First-principles data

We ran DFT (PBE) on GaAl2Sb3 (gallium aluminum antimonide) (Imm2, no. 44) and found that its average volume per atom is 30 Å³ per atom.
We ran DFT (PBE) on a two-dimensional crystal of GeBi2Te4 (+0.5% in-plane biaxial strain) (remark: doubtful) and found that its conduction band minimum below the vacuum level is 4.4 eV.
We ran PET-OMAD-S (machine-learned potential) on Cd4S3Se (Cm, no. 8) (at 4 GPa) and found that its average volume per atom is 24 Å³ per atom.
We ran DFT (PBE) on TaRuSb (F-43m) and found that its ρ_calc is 11.36 g cm⁻³, its avg. NN distance r_NN is 2.677 angstrom, its lattice parameter along the a axis is 6.181 angstrom and its average Ta-site bond length (4 nearest neighbors) is 2.677 angstrom. When it is measured, a = 6.135 Å (experimental value quoted from Evers et al.).
We ran HSE06@PBE on Ag3PO4 (C2/c, no. 15) and found that its calculated direct gap E_g,dir is 2.231 eV.
When KLaSiS4 (P21/m) (-1.2% biaxial strain in the (001) plane) is calculated with r2SCAN meta-GGA, the average volume per atom is 26 Å³ per atom.
When Zr3N2O3 (Cmc21) (+2% biaxial strain in the (100) plane, other dimensions held) is calculated with DFT (PBEsol), the calculated direct gap E_g,dir is 2.869 eV.
When WReO6 (tungsten rhenium oxide) (P4/mmm, no. 123) (using the WMoO6 cell parameters) is calculated with r2SCAN meta-GGA, the density of states within about 0.2 eV of the Fermi energy is 0.166 states/eV per atom.
We ran DFT (PBE) on intermetallic NbTi (Cmmm, no. 65) (using the NbMn cell parameters) and found that its density of states within about 0.2 eV of the Fermi energy is 1.282 states/eV per atom and its average Fermi velocity is 4.465 10⁵ m/s.
We ran rev-vdW-DF2 on PbS (lead sulfide) (P6_3mc, no. 186) and found that its lowest zone-centre optic mode frequency (negative when imaginary) is 32.98 cm-1.
When MgZn2O3 (magnesium zinc oxide) (Cm, no. 8) (+1.2% biaxial strain parallel to (100)) is calculated with r2SCAN meta-GGA, the average volume per atom is 12 Å³ per atom.
We ran DFT (PBE) on η-Cu2In and found that its density of states within about 0.2 eV of the Fermi energy is 0.198 states/eV per atom.